{"compound": "Sb2SeTe2", "space_group": "R3m", "method": "PBE+D3(BJ)", "bulk modulus [GPa]": 42, "experimental value": "Sb2SeTe2 (R-3m): bulk modulus 44 GPa (powder, high-pressure X-ray diffraction)"}
{"compound": "Hg6S5Se", "space_group": "P3m1", "method": "Stillinger-Weber (force field)", "bulk modulus [GPa]": 65}
{"compound": "cubic perovskite PbTiO3", "method": "DFT (r2SCAN)", "bulk modulus [GPa]": 197, "experimental value": "PbTiO3 (P4mm): bulk modulus 81.56 GPa"}
{"compound": "InBP2", "space_group": "P-4m2", "method": "PET-OMAD-S (machine-learned potential)", "bulk modulus [GPa]": 100}
{"compound": "SnSe2", "space_group": "I-42d", "system": "using the GeSe2 cell parameters", "method": "DFT-PBE", "bulk modulus [GPa]": 21}
{"compound": "HgZnS2", "space_group": "P6_3mc", "method": "WC", "bulk modulus [GPa]": 65}
{"compound": "YInO3", "space_group": "R32", "method": "DFT-PBE", "bulk modulus [GPa]": 143}
{"compound": "β-tin-type InSb", "space_group": "I-4m2", "method": "PET-OMat-S (machine-learned potential)", "bulk modulus [GPa]": 50, "experimental value": "InSb (zincblende, F-43m): bulk modulus 48 GPa (low-temperature limit)"}
{"compound": "CoPd3Si8", "space_group": "Pmmm", "method": "MACE-MPA-0 (machine-learned potential)", "bulk modulus [GPa]": 139}
{"compound": "KMnP2S7", "space_group": "C2", "method": "PET-OMat-S (machine-learned potential)", "bulk modulus [GPa]": 14}
{"compound": "NbWAl6", "space_group": "P4/mmm", "method": "PET-MAD-S 1.6 (machine-learned potential)", "bulk modulus [GPa]": 135}
{"compound": "YB6", "space_group": "Pm-3m", "method": "DFT (r2SCAN)", "bulk modulus [GPa]": 180, "experimental value": "bulk modulus 165.9 GPa (cubic CaB6-type, 300 K, synchrotron X-ray diffraction in diamond anvil cell)"}